Computed values

## SnRh3B (space group Pm-3m, #221)
DFT (PBE) results
magnetic moment: 0.00 μB/atom

## LiNiIr2 (space group Imm2)
r2SCAN meta-GGA results
mean atomic volume: 12.7 Å³ per atom

## LiAlTe2 (space group I-42d)
r²SCANh results
magnetic moment: 0.00 μB/atom

## SnLaLiP2 (space group R3m, #160)
r2SCAN meta-GGA results
mean atomic volume: 23.7 Å³ per atom

## NpSi2 (space group I4_1/amd, #141)
DFT (PBEsol) results
mean atomic volume: 17.6 Å³ per atom

## RhSi3P3 (space group R3m, #160)
r2SCAN meta-GGA results
enthalpy of formation: -0.39 eV per atom

## PdFeLiF6 (space group P-42_1m, #113)
r²SCAN+U results
magnetic moment: 0.00 μB/atom

## CeCu2Si2 (space group I4/mmm), no spin
r2SCAN meta-GGA results
bulk elastic modulus: 124 GPa
measured: CeCu2Si2 (I4/mmm): bulk modulus 112 GPa (powder, synchrotron X-ray equation of state in a diamond-anvil cell)